First-principles data

Crystal	Symmetry	observed	Theory	Remark	Result
HgCaTl2F6	P-1	-	HSE06	-	calculated least direct gap 4.35 eV; calculated band gap with spin-orbit coupling 4.27 eV; calculated least direct gap with spin-orbit coupling 4.27 eV
EuC2O2N2	R3c	-	r2SCAN	-	calculated least direct gap 0.43 eV
LiBaClF2	Cmcm	-	r2SCAN	-	calculated least direct gap 7.04 eV
VMgBi2O6	P2_1/c	-	r2SCAN+U	-	calculated least direct gap 1.48 eV; calculated band gap with spin-orbit coupling 1.24 eV
Li2NiO2	P-3m1	-	HSE06	-	calculated least direct gap 5.34 eV
AcAuAsH	P3m1	-	HSE06	-	calculated least direct gap 1.01 eV; calculated band gap with spin-orbit coupling 0.36 eV; calculated least direct gap with spin-orbit coupling 0.95 eV
VP2O7	P2_1/c	-	HSE06	-	calculated least direct gap 2.97 eV
WLuSr2O6	C2/m	-	HSE06	-	calculated least direct gap 1.29 eV
BiNa2K	Fm-3m	-	HSE06	-	calculated least direct gap 0.54 eV; calculated band gap with spin-orbit coupling 0.00 eV
C3H19NNa2O12P2	P-1	-	HSE06	-	calculated least direct gap 6.28 eV; calculated band gap with spin-orbit coupling 6.24 eV
TaBa3LiO6	R-3c	-	HSE06	-	calculated least direct gap 4.86 eV; calculated band gap with spin-orbit coupling 4.86 eV; calculated least direct gap with spin-orbit coupling 4.86 eV
C5H9ClN6O2	P2_1	-	HSE06	-	calculated least direct gap 3.85 eV; calculated band gap with spin-orbit coupling 3.79 eV
C18H4F4N4S4	P-1	-	HSE06	-	calculated least direct gap 2.16 eV; calculated band gap with spin-orbit coupling 1.82 eV
InIBr4	C2/c	-	HSE06	-	calculated least direct gap 3.15 eV; calculated band gap with spin-orbit coupling 2.83 eV; calculated least direct gap with spin-orbit coupling 3.01 eV
Al4Y4O11	Pm	-	HSE06	-	calculated least direct gap 2.89 eV; calculated band gap with spin-orbit coupling 2.81 eV
Sr3Sb2	P-3m1	-	HSE06	-	calculated least direct gap 1.32 eV; calculated band gap with spin-orbit coupling 0.94 eV; calculated least direct gap with spin-orbit coupling 1.28 eV
natrochalcite-type Ni2NaH3S2O10	-	-	r2SCAN+U	-	calculated least direct gap 4.38 eV
vacancy-ordered double perovskite PtRb2I6	-	optical gap 1.33 eV (powder)	GW (G0W0@r2SCAN)	-	calculated least direct gap 1.72 eV; quasiparticle weight at valence top 0.74; quasiparticle weight at conduction bottom 0.76
ZrI4	C2/c	-	r2SCAN+rVV10	-	calculated least direct gap 2.02 eV; calculated band gap with spin-orbit coupling 1.76 eV
TlZnSO4Cl	P2_1/c	-	HSE06	-	calculated least direct gap 5.71 eV; calculated band gap with spin-orbit coupling 5.49 eV; calculated least direct gap with spin-orbit coupling 5.49 eV
AgLi2Na3Cl6	C2/m	-	r2SCAN	-	calculated least direct gap 4.16 eV
Cu6Cs7F19	P2_1/c	-	r2SCAN+U	-	calculated least direct gap 2.93 eV
NbLi7O6	R3	-	GW (G0W0@r2SCAN)	-	calculated least direct gap 6.59 eV; quasiparticle weight at valence top 0.77; quasiparticle weight at conduction bottom 0.80; calculated band gap with spin-orbit coupling 6.36 eV; calculated least direct gap with spin-orbit coupling 6.58 eV
Mg2CaBr6	C2/m	-	HSE06	-	calculated least direct gap 5.42 eV; calculated band gap with spin-orbit coupling 5.29 eV; calculated least direct gap with spin-orbit coupling 5.29 eV
Ca3Fe2Zr2SiO12	I41/acd	-	HSE06	-	calculated least direct gap 4.35 eV
Cd3RbCl7	C2/m	-	HSE06	-	calculated least direct gap 4.01 eV; calculated band gap with spin-orbit coupling 3.98 eV
In3Tl2CsBr6	C2/m	-	HSE06	-	calculated least direct gap 2.59 eV; calculated band gap with spin-orbit coupling 2.39 eV; calculated least direct gap with spin-orbit coupling 2.51 eV
Ru4Bi3YO14	R-3m	-	HSE06	-	calculated least direct gap 1.07 eV
Ta2Ba2O7	Imma	-	HSE06	-	calculated least direct gap 4.74 eV; calculated band gap with spin-orbit coupling 4.40 eV; calculated least direct gap with spin-orbit coupling 4.60 eV
Ba3Br5Cl	C2/c	-	HSE06	-	calculated least direct gap 5.90 eV; calculated band gap with spin-orbit coupling 5.81 eV
TcCu2CsBr8	C2/m	-	HSE06	-	calculated least direct gap 0.32 eV
Nd2NI3	C2/m	-	r2SCAN+rVV10	4f levels left out	calculated least direct gap 1.62 eV; calculated band gap with spin-orbit coupling 1.38 eV; calculated least direct gap with spin-orbit coupling 1.43 eV